ZnAu₂Mn (space group No. 123) by DFT (r2SCAN) -> volume 16.0 Å³ per atom
Rb2MnF6 (space group Fm-3m) by r²SCAN+U -> volume 16.9 Å³ per atom [experimental value: volume 16.64 Å³/atom (diffraction)]
Cu₆RhMg₁₂ (space group No. 204) by DFT (r2SCAN) -> volume 17.4 Å³ per atom
full-Heusler AlMnNi₂ by DFT (r2SCAN) -> volume 12.0 Å³ per atom
Au₂PtLa₃ (space group No. 71) by DFT (r2SCAN) -> volume 29.1 Å³ per atom
In₃ScY₂ (space group No. 123) by DFT (r2SCAN) -> volume 25.1 Å³ per atom
ScTl₂Cl₅ (space group No. 63) by r²SCAN+rVV10 -> volume 33.4 Å³ per atom
CuPt₆Cr (space group No. 123) by DFT (r2SCAN) -> volume 14.6 Å³ per atom
In₂Rh₆C (space group No. 123) by DFT (r2SCAN) -> volume 14.3 Å³ per atom
V₂RuTlO₈ (space group No. 12) by DFT (r2SCAN) -> volume 16.0 Å³ per atom
MoW₃ (space group No. 65) by DFT (r2SCAN) -> volume 15.8 Å³ per atom
RhAgF₆ (space group No. 2) by DFT (r2SCAN) -> volume 13.4 Å³ per atom
IrCoSrP₂ (space group No. 119) by DFT (r2SCAN) -> volume 17.6 Å³ per atom
Y₃C (space group No. 166) by DFT (r2SCAN) -> volume 26.1 Å³ per atom
Ti2Ge (space group I4/mmm) by DFT (r2SCAN) -> volume 16.3 Å³ per atom
PaLaK₂Se₄ (space group No. 10) by r²SCAN+rVV10 -> volume 30.6 Å³ per atom
Np₃PtRb₂O₁₂ (space group No. 166) by r²SCAN+U -> volume 17.4 Å³ per atom
Sn₄InSe₅ (space group No. 71) by r²SCAN+rVV10 -> volume 26.4 Å³ per atom
SrY3Fe (space group Pm-3m) by DFT (r2SCAN) -> volume 32.7 Å³ per atom
Al₃ZnAg₄Ca₂ (space group No. 115) by DFT (r2SCAN) -> volume 20.6 Å³ per atom
PuZn₂TlCl₈ (space group No. 148) by r²SCAN+U -> volume 27.6 Å³ per atom
SnRhSbO₆ (space group No. 102) by DFT (r2SCAN) -> volume 11.5 Å³ per atom
Al₄Pt₂Sr (space group No. 62) by DFT (r2SCAN) -> volume 18.2 Å³ per atom
ZnYCa (space group No. 107) by DFT (r2SCAN) -> volume 28.2 Å³ per atom